Computed values

[DFT (r2SCAN)] Sr3Ni6As2P4 (Immm): net magnetization = 0.00 Bohr magnetons per atom
[DFT (r2SCAN)] Zr2MnIr5B2 (P4/mbm): highest magnetic moment on any atom = 3.86 Bohr magnetons, magnetization = 0.00 T, abs((N_↑ − N_↓)/(N_↑ + N_↓)) at E_F = 0.00 %, magnetic energy difference ΔE = E_other − E_FM (lowest-energy other order) = -33 meV per magnetic atom
[DFT (PBEsol)] tetragonal Zr3Ru2Pb2 (I4/mmm): net magnetization = 0.00 Bohr magnetons per atom
[hybrid DFT (HSE06)] α-As2Se3: calculated energy gap = 1.98 eV; vs measured: band gap 1.8 eV
[DFT (r2SCAN)] tetragonal KMgMnAs2 (I-4m2), (001) face: E_surf = 0.29 J/m²
[DFT (r2SCAN)] (NH4)3MgZn4In2F15 (C2), (11-2) surface: E_surf = 0.40 J/m²
[r2SCAN+rVV10] NaLi3TiTeSe3 (Pnma), no spin: volume = 24.9 Å³ per atom
[DFT (PBEsol)] orthorhombic U2Ni9Al (Immm): mass density = 10.99 g/cc, decomposition energy ΔE_d (compound minus competing phases) = 51 meV per atom, total DOS at the Fermi energy = 1.19 per eV per atom
[HSEsol] rhombohedral Cd7Zn24GaPTe31 (R3m): net magnetization = 0.00 Bohr magnetons per atom
[DFT (r2SCAN)] C15 HfMo2, (100) face: E_surf = 2.94 J/m²
[r2SCAN+rVV10] cubic MgCd3Se4 (P-43m), (110) face: E_surf = 0.52 J/m²
[DFT (r2SCAN)] C40 HfSn2: net magnetization = 0.00 Bohr magnetons per atom
[r2SCAN+rVV10] trigonal TbYSb2 (P-3m1), (20-21) face: E_surf = 1.11 J/m²
[DFT (r2SCAN)] hexagonal NiZn2 (P-62m), (20-21) face, without spin polarization: E_surf = 1.47 J/m²
[DFT (r2SCAN)] triclinic Ba5BiMo4O8F21 (P1): formation enthalpy = -3.15 eV atom⁻¹
[RPA, on RPBE's structures] tetragonal RhCuGa2 (P4222), (001) face: ΔE_H* (RPA) = 0.01 eV
[r2SCAN+rVV10, with faces that a learned potential relaxed and DFT didn't] tetragonal Cu4Be3Sn (P4/nmm): E_f (5 nm NP, from slabs relaxed by MLIP, not DFT) = 0.116 eV atom⁻¹
[DFT (PBEsol)] orthorhombic Cs2NiPt3Ge4 (C222): compression modulus = 40 GPa
[DFT (r2SCAN)] hexagonal CaY3CuAu3Si4 (P63/mmc): net magnetization = 0.00 Bohr magnetons per atom
[HSEsol] monoclinic CdGa15As15Po (Cm): formation enthalpy = -0.39 eV atom⁻¹
[DFT (r2SCAN)] monoclinic Mg2ReN3 (C2/c): net magnetization = 0.00 Bohr magnetons per atom
[DFT (r2SCAN)] orthorhombic Zr5Pd6Sn9 (P2221): net magnetization = 0.00 Bohr magnetons per atom
[DFT (r2SCAN)] orthorhombic Zn15PdTe15 (Pmm2): mass density = 5.74 g/cc, decomposition energy ΔE_d (compound minus competing phases) = 39 meV per atom, crystal binding energy relative to isolated atoms = 2.47 eV atom⁻¹
[DFT (r2SCAN)] MnFeSi2As2 (C2/m): formation enthalpy = -0.07 eV atom⁻¹
[DFT (r2SCAN)] trigonal Ti2Re (P-3m1), (0001) face: E_surf = 2.37 J/m²
[a Pourbaix diagram (r2SCAN, with tabulated energies of ions and oxides)] monoclinic Mo20FeSi42 (P2), pH: 7: thermodynamic driving force for aqueous decomposition at pH 7 and a potential of 0 V = 2.51 eV atom⁻¹, atomic fraction lost to dissolution or gas evolution at pH 7 and 0 V (excluding O and H) = 68 %, PBR based on oxygen-containing solid products (pH 7, 0 V) = 0.8
[DFT (r2SCAN)] tetragonal Ca2ZnGe2O7 (P-421m), (101) face: VBM depth below vacuum = 6.17 eV
[DFT (r2SCAN)] orthorhombic BaZnS2 (Pnma): formation enthalpy = -1.69 eV atom⁻¹
[DFT (r2SCAN)] Na2ZnGeO4 (Pna21), element: Na: sodium binding energy (weakest-bound atom) = 4.63 eV, voltage to remove the most loosely bound sodium atom = 4.63 V, effective volume of the most weakly bound Na atom = 10.7 Å^3, change in net cell magnetisation due to a single neutral Na vacancy = 1 Bohr magnetons
[DFT (r2SCAN)] tetragonal TaCoNi2 (I4/mmm), (114) face: E_surf = 2.88 J/m²
[DFT (r2SCAN)] orthorhombic Ba3HfTi2N6 (Cmce): net magnetization = 0.00 Bohr magnetons per atom
[DFT (r2SCAN)] orthorhombic FeNiPt (Pnma): compression modulus = 215 GPa